First-principles data

Formula & Space group & System & Functional & Remark & Formation energy from the elements [eV/atom] & expt. \\
\hline
PuSi3 & P4/mmm, no. 123 & - & SevenNet-0 (machine-learned potential) & - & -0.36 & - \\
AuPt3 & Cmmm, no. 65 & - & LAK & doubtful: it includes the strain energy of another functional's geometry & 0.08 & - \\
B4N3As & Amm2 & - & SCAN & doubtful: it includes the strain energy of another functional's geometry & -0.33 & - \\
FeNi & Pm-3m, no. 221 & - & mBEEF & - & 0.00 & - \\
AgBaCuSb2 & P4/nmm, no. 129 & - & MS0 & - & -0.59 & - \\
CMoNTa & R-3m, no. 166 & - & AM05 & doubtful: it includes the strain energy of another functional's geometry & -0.58 & - \\
CrF6In & R-3, no. 148 & - & WC & - & -2.54 & - \\
Al8As3Sb5 & R3m & R3m order with 25% unlike pairs & r2SCAN meta-GGA & - & -0.36 & - \\
FeSiZr & P4/nmm, no. 129 & - & r2SCAN+rVV10 & - & -0.63 & - \\
CeNi2P2 & I4/mmm, no. 139 & - & r2SCAN meta-GGA & - & -1.07 & - \\
Ti5V & Amm2, no. 38 & - & GGA-PBEsol & - & 0.06 & - \\
AgCu7O4 & C2/m & - & GGA-PBEsol & - & -0.35 & - \\
Nb3Se2Te4 & P-6m2 & - & rev-vdW-DF2 & - & -0.55 & - \\
Cl6CoSn & R-3, no. 148 & - & vdW-DF-cx & doubtful: it includes the strain energy of another functional's geometry & -0.88 & - \\
As2O6PdSr & R3m, no. 160 & - & r2SCAN meta-GGA & - & -1.33 & - \\
Hf2OSn & Cc, no. 9 & - & GGA-PBEsol & doubtful: it relaxed to a cell whose proportions differ from the given one's by over 8% & -1.42 & - \\
strontium chloride & P6_3/mmc, no. 194 & - & GGA-PBEsol & - & -2.40 & SrCl2 (Fm-3m): formation enthalpy -828.7 kJ/mol, or -2.863 eV/atom (298 K, experimental value from the JANAF tables) \\
CdPb4Se3Te2 & Cm, no. 8 & - & AM05 & - & -0.48 & - \\
B4InSb5 & Imm2, no. 44 & - & GGA-PBEsol & - & 0.40 & - \\
Re5Ga & Cmmm & - & r2SCAN meta-GGA & doubtful: it includes the strain energy of another functional's geometry & 0.16 & - \\
NpCo2Si2 & I4/mmm & - & GGA-PBEsol & not the ground state & -0.50 & - \\
CCl2OS & P2_1/c, no. 14 & - & vdW-DF2 & - & -0.60 & - \\
Mn6PbTe7 & R3m, no. 160 & - & GGA-PBEsol & doubtful & 0.08 & - \\
S4SnTe & P2/m, no. 10 & - & r2SCAN+rVV10 & doubtful: it includes the strain energy of another functional's geometry & -0.27 & - \\